Computed values

According to DFT-HSE06, orthorhombic Au2I4RbTl (I222, no. 23) has a cell volume per atom of 43.7 Å^3/atom.

According to vdW-DF-C09, tetragonal CuYZn5 (P4/mmm, no. 123) has a cell volume per atom of 16.5 Å^3/atom.

At the DFT-r2SCAN level, trigonal Ba3SeTe2 (P-3m1, no. 164) shows a cell volume per atom of 41.4 Å^3/atom.

According to AM05+U, O3-CoNaO2 (R-3m, no. 166) has a cell volume per atom of 9.3 Å^3/atom.

At the DFT (LDA) level, orthorhombic CuLaNiSc (Amm2, no. 38) shows a cell volume per atom of 19.0 Å^3/atom.

At the PET-MAD-S 1.6 (machine-learned potential) level, monoclinic GeSi (Cm, no. 8) shows a cell volume per atom of 21.4 Å^3/atom.

At the DFT-PBEsol level, wurtzite BP (P63mc, no. 186) (uniaxial [0001] strain of -1.2%) shows a cell volume per atom of 11.4 Å^3/atom. In the lab, unstrained BP (F-43m) shows a volume of 11.68 Å³/atom (diffraction).

According to DFT-PBEsol, hexagonal CdSe (P63/mmc, no. 194) has a cell volume per atom of 22.6 Å^3/atom. Measurements on CdSe (P63mc) find a volume of 28.05 Å³/atom (diffraction).